Simulation summary

- Ta3TiC2Sn2 (P3m1), Ta_i^× center, supercell of 32 atoms: r²SCAN+SOC density of states within about 0.4 eV of the Fermi energy 0.482 states/eV per atom
- PbCdSeTe (P1), Te_i^× center, 36-atom supercell, referenced to the pure elements: r²SCAN-L (remark: doubtful: it includes the strain energy of another functional's geometry) defect formation energy 0.58 eV
- CsAuSe3 (C2/c), (001) surface, 10.6 Å film: PBEsol EA 3.49 eV
- MgY2Pd3Al4 (P-4m2), Va_Al^× center (site 1 of 3), supercell of 30 atoms: r2SCAN density of states within about 0.4 eV of the Fermi energy 0.528 states/eV per atom
- Ag2GeSbS4 (Pmn21): PBEsol softest optical mode frequency at q = 0 (negative if unstable) 39.56 cm⁻¹
- Na5NpO6 (C2/m), Cl_O center (site 1 of 2), site fraction 1/18: r2SCAN substitutional energy 0.12 eV
- PdFe3CuNi2 (P1): HISS net magnetization 1.64 μB per atom
- Mg4MnCd3S4Te4 (Cm): PBEsol V/N 27.7 A^3/atom
- CaMn2SnO6 (R3), Co substituting for Mn (site 2 of 2), 1 in 8: r2SCAN (remark: doubtful: two programs disagree under PBEsol) substitutional energy 1.90 eV
- Zr6PdIn(100) slab (I4/mmm), slab thickness = 11.0 Å: HSE06 theoretical energy band gap 0.00 eV
- SmOBr (P4/nmm): PBEsol V/N 20.1 A^3/atom [experiment: volume = 20.50 Å³/atom (diffraction)]
- CaPt3P (C2/m), Va_Pt^× center (9-fold site), supercell of 30 atoms: r2SCAN density of states within about 0.4 eV of the Fermi energy 0.359 states/eV per atom
- WRh (P4/mmm): PBEsol softest optical mode frequency at q = 0 (negative if unstable) 142.8 cm⁻¹
- TlHfS2F (P21/m), neutral S vacancy (2-fold site), 30-atom cell: PBEsol theoretical widest DOS gap near the Fermi level EF 1.528 eV, theoretical occupied-unoccupied gap 0.181 eV
- NbMo2Si6 (C222), Nb_Mo^× center, supercell of 36 atoms: MVS density of states within about 0.4 eV of the Fermi energy 0.241 states/eV per atom
- Bi2Sb4SeTe8 (C2/m), sheet, 1-layer slab: r²SCAN+D4 theoretical minimum vertical band gap 1.127 eV
- PdNiGe (P4/nmm), Pb_Ni center, site fraction 1/8: OFR2 density of states within about 0.4 eV of the Fermi energy 0.466 states/eV per atom
- Ba2LaZrO6 (C2/m), neutral Ba vacancy, 30-atom cell: HSE06 (remark: doubtful: the cells may differ in a second way, such as a distortion that only some of them made, so their differences needn't come from the stated change) density of states within about 0.4 eV of the Fermi energy 0.637 states/eV per atom
- La4SbSe2S (Imma): HSE06 density of states within about 0.4 eV of the Fermi energy 0.419 states/eV per atom
- BaSrPd2Ga2 (P-3m1), Sn_Ga center, site fraction 1/8: r2SCAN density of states within about 0.4 eV of the Fermi energy 0.698 states/eV per atom
- Ni7Al (I4/mmm), (100) surface, 8.7 Å film: PBEsol specific surface energy 2.63 J/m^2
- In5AlN4P2 (P3m1): PET-OMAD-S (machine-learned potential) compression modulus 102 GPa
- BaMn3As3(10-10) slab (P63/m), slab thickness = 15.0 Å: PBEsol (remark: doubtful) workfunction 3.11 eV
- DySI (Pmmn): HSE06+D3(BJ) (remark: not the ground state) net magnetization 1.67 μB per atom
- Mg2HgZnS4 (I-42m): WC conduction-band effective mass 0.18 m_0
- Rb2LiAlH6(110) slab (Fm-3m), slab thickness = 5.6 Å: PBEsol theoretical minimum vertical band gap 2.324 eV
- Mg2Ru2P (C2/m): HSE06 density of states within about 0.4 eV of the Fermi energy 0.235 states/eV per atom
- Bi5SbS2Te7 (Cm), sheet, 2-layer-thick film: rVV10 EA 4.81 eV
- Ru2PtNiAl4 (P4/mmm), Li_Ni center, site fraction 1/4: r2SCAN cell parameter a 3.026 Å, unit-cell edge length c 11.59 Å, average distance from the dopant site to its 14 nearest neighbors 2.760 Å, lattice volume change on a per-atom basis 0.933 %
- La3TiSb5 (P63/mcm), Zr_Ti center, site fraction 1/4: HSE06 substitutional energy -0.62 eV
- Mg2PdAl (P63/mmc), (0001) surface, 4.3 Å film: mBEEF density of states within about 0.2 eV of the Fermi energy 0.309 states/eV per atom
- SrPdNiSb2 (P4/nmm): r2SCAN V/N 22.2 A^3/atom